Calculated properties

When orthorhombic Ti3ZrC3 [Cmcm] (at the lattice parameters of Ti3VC3) is calculated with DFT-PBEsol, the bulk modulus K is 295 GPa.
We ran PET-OMat-S (machine-learned potential) on cubic ScPtCuGa [F-43m] and found that its Voigt–Reuss–Hill shear modulus is 9.53 GPa, its E_VRH is 27.90 GPa, its stiffness matrix element C11 is 130.3 GPa, its stiffness matrix element C12 is 125.3 GPa, its stiffness matrix element C44 is 21.42 GPa and its Poisson's ratio νH in the Hill approximation is 0.463.
When K2NiF4-type calcium orthogermanate (under uniaxial strain of +1% in the [110] direction) is calculated with DFT-PBEsol, the strain energy per atom is 0.747 meV/atom and the uniaxial stress (tension positive) is 2.052 GPa.
We ran PET-MAD-S 1.6 (machine-learned potential) on Sr2GeF8 [C2/m] and found that its atomic volume is 14.8 Å3/atom.
When tetragonal KV2S2O [P4/mmm] is calculated with r2SCAN+D3(BJ)-ATM, the electronic density of states near the Fermi level (within about 0.4 eV) is 0.291 states/eV per atom and the largest on-site spin moment is 1.695 Bohr magnetons.
When rhombohedral SrNiAgSi [R3m] is calculated with rSCAN (remark: doubtful: it includes the strain energy of another functional's geometry), the formation energy per atom is -0.27 eV per atom.
When monoclinic C4HClN2S2 [P21/c] (under 1 GPa pressure) is calculated with r2SCAN+D3(BJ) (remark: without LO-TO splitting), the highest phonon wavenumber at q = 0 (without LO–TO splitting) is 3171 1/cm.
We ran DFT-PBEsol on tetragonal FeIr2Zn [P4/mmm] (under biaxial strain of +2% in the (001) plane) and found that its lattice parameter a is 2.770 Å, its unit-cell edge length c is 6.928 Å, its calculated density is 15.80 g/cm^3, its average distance from each atom to its closest neighbor is 2.586 Å, its shortest Zn–neighbor distance in the first coordination shell is 2.674 Å and its longest Zn bond length in the first coordination shell is 2.770 Å.
As measured, NbO2 (I41/a) has a volume of 11.59 Å³/atom (diffraction). We ran r2SCAN+D3(BJ) on alpha-niobium dioxide [I41/a] and found that its atomic volume is 11.7 Å3/atom.
We ran SevenNet-0 (machine-learned potential) on Mg3Mn3Se2Te4 [P3m1] and found that its atomic volume is 30.9 Å3/atom.
When trigonal Fe9Al2Ge [P-3m1] is calculated with HISS, the electronic density of states near the Fermi level (within about 0.4 eV) is 0.342 states/eV per atom, the spin polarization ratio near the Fermi energy is -31.66 % and the largest on-site spin moment is 3.011 Bohr magnetons.
When FeCo3Pt [P21/m] is calculated with mBEEF, the net spin moment is 1.78 Bohr magnetons per atom.
When Ca2VO3 [Immm] is calculated with DFT-PBEsol, the net spin moment is 0.00 Bohr magnetons per atom.
When tetragonal Mn5Fe2Pt3 [P4/mmm] is calculated with PET-OMat-S (machine-learned potential) (remark: doubtful: it relaxed to a cell whose proportions differ from the given one's by over 8%), the atomic volume is 13.6 Å3/atom.
We ran DFT-r2SCAN on Cs2LiAlH6 [Fm-3m] and found that its mh* (harmonic average over directions) is 0.863 m_0 and its median of the optical transition energies is 7.351 eV.
We ran DFT-HSE06 on monoclinic Cd3Zn4SSe6 [Cm] (under uniaxial strain of -0.75% in the [010] direction) and found that its computed direct gap Eg,dir is 1.887 eV, its strain energy per atom is 0.335 meV/atom and its uniaxial stress (tension positive) is -0.481 GPa.